{"formula": "rhombohedral Bi", "sg": "R-3m", "xc": "DFT (r2SCAN)", "volume [Å³/atom]": 36.6, "experiment": "volume = 35.38 Å³/atom (diffraction)"}